PtSSe, 2D form, +1.5% biaxial strain in its plane by DFT-PBEsol → ionization potential 5.86 eV
B20 CoSi, -3% biaxial strain in the (001) plane by GFN1-xTB (tight binding) (remark: without LO-TO splitting) → top optical phonon 471 cm⁻¹ [experimental value: unstrained CoSi (B20 cubic, P213): highest zone-centre phonon 423.4 cm⁻¹ (single crystal, 40 K, inelastic neutron scattering)]
ordered In₀.₈Al₀.₂P (Imm2, #44), at 8 GPa by AM05 → calculated band gap 1.40 eV [experimental value: In0.8Al0.2P (P63mc): band gap 1.8 eV (nanostructure, 300 K, broad cathodoluminescence peak assigned to the shell)]
ordered Ba₀.₅Sr₀.₅Hf₀.₅Ti₀.₅O₃ (F4̄3m, #216) by DFT-PBEsol → Poisson's ratio (Hill average) 0.249, longitudinal speed of sound in a polycrystal 6.803 km/s, transverse speed of sound in a polycrystal 3.934 km/s, elastic Debye temperature 552.2 K
Sn2SO5 (C2/m), on the lattice of Pb2SO5 by DFT-PBEsol → calculated smallest direct gap 2.777 eV
W₂MoSi₆ (C222, #21), -1.2% biaxial strain in the (100) plane by DFT-PBEsol (remark: without LO-TO splitting) → top optical phonon 438 cm⁻¹
FeSn₂ (Fmmm, #69), -1% uniaxial strain along [001] by DFT-PBEsol → longest distance from Fe to its first shell of neighbours 2.745 Å, mean transverse strain 0.189 %
ordered Ga₀.₄Al₀.₆As (C2, #5) by DFT (LDA) → volume 22.3 Å³ per atom
PrYO2F2 (R3m) by DFT-PBEsol → net moment 0.33 μB per atom
Se (Pm3̄m, #221) by DFT-PBEsol → density of states within about 0.2 eV of the Fermi level 0.473 states/eV per atom, mean Fermi velocity 16.54 10⁵ m/s
rhombohedral LiNbO₃ (R3c, #161), -3% uniaxial strain along [1-100], other dimensions held by r²SCAN+D3(BJ) → calculated smallest direct gap 4.033 eV [experimental value: unstrained LiNbO3 (R3c): smallest direct gap 4.3 eV (single crystal, 298 K, direct transition)]
Ti2W5 (Fmmm) by DFT-PBEsol → density of states within about 0.2 eV of the Fermi level 0.844 states/eV per atom
CrF₂ (P2₁/c, #14), +0.75% uniaxial strain along [100] by DFT-PBEsol (remark: doubtful) → hole mass (harmonic mean over directions) 5.896 m_e
AuCuSn₂ (P3̄m1, #164), -2.4% biaxial strain in the (10-10) plane by DFT-PBE → volume 21.1 Å³ per atom
In₂BiF (P4/nmm, #129) by DFT (LDA) → density of states within about 0.2 eV of the Fermi level 0.273 states/eV per atom
Co₃NiSiSn (P3m1, #156), on the lattice of Co3NiSiGe by DFT-PBEsol → density of states within about 0.2 eV of the Fermi level 0.865 states/eV per atom
Y₂HfZrO₇ (Cm, #8) by AM05 (remark: doubtful: it includes the strain energy of another functional's geometry) → energy of formation -3.55 eV per atom
double perovskite Ca₃WO₆, -0.8% biaxial strain in the (001) plane by DFT-PBE → lattice constant a 5.537 Å, lattice constant b 5.818 Å, lattice constant c 9.845 Å, density 5.069 g/cm³, mean distance to the nearest neighbour 2.051 Å, shortest distance from O to its first shell of neighbours 1.930 Å [experimental value: Ca3WO6 (P21/c): a = 5.54, b = 5.79 Å (powder XRD, on the paper's own axes)]
Ba₂AlPSe₆ (P4/mmm, #123) by DFT-PBE → density of states within about 0.2 eV of the Fermi level 0.618 states/eV per atom
FeCoB2 (P21/m), +4.5% uniaxial strain along [001], other dimensions held by DFT-PBE → net moment 0.29 μB per atom
TiMoRu₂N₂ (P4mm, #99) by DFT-PBEsol → density of states within about 0.2 eV of the Fermi level 0.769 states/eV per atom
HfNb₃Si₄ (Pmm2, #25) by DFT-r2SCAN → density of states within about 0.2 eV of the Fermi level 0.437 states/eV per atom
K₂SnBr₆ (Fm3̄m, #225), at 2 GPa by HSE06@PBE → calculated band gap 1.74 eV
RuPdSi₄ (R3̄m, #166), on the lattice of RuCoSi4 by DFT-PBEsol → density of states within about 0.2 eV of the Fermi level 0.338 states/eV per atom
ordered Rb₀.₆Na₀.₄Br (I4/mmm, #139) by DFT-r2SCAN → mean electron mass 0.39 electron masses
Sc2InGaO6 (Cm), -1.5% uniaxial strain along [010] by DFT-r2SCAN → mean electron mass 0.48 electron masses
V₂NbTa₂C₅ (Imm2, #44), on the lattice of Ti2NbTa2C5 by DFT-r2SCAN → mean distance to the nearest neighbour 2.171 Å, mean distance from the V site to its 6 nearest neighbours 2.180 Å
Mg3F2Br4 (I4/mmm), +2.4% biaxial strain in the (001) plane by GLLB-SC → mean electron mass 0.44 electron masses
rock-salt SnTe (Fm3̄m, #225), -1% biaxial strain in the (110) plane by revPBE → calculated band gap 0.00 eV [experimental value: unstrained SnTe (NaCl type, Fm-3m): band gap 0.18 eV (at L)]
LaCu2Sn2 (P4/nmm) by DFT-PBE → calculated band gap 0.00 eV
Ta2Nb2CN3 (I4/mmm), +3% biaxial strain in the (001) plane, other dimensions held by DFT-r2SCAN → mean distance to the nearest neighbour 2.199 Å, shortest distance from Nb to its first shell of neighbours 2.150 Å, longest distance from Nb to its first shell of neighbours 2.284 Å
MgNiFe₄O₈ (R3m, #160), -1.6% biaxial strain in the (0001) plane by DFT-r2SCAN (remark: not the ground state) → volume 10.5 Å³ per atom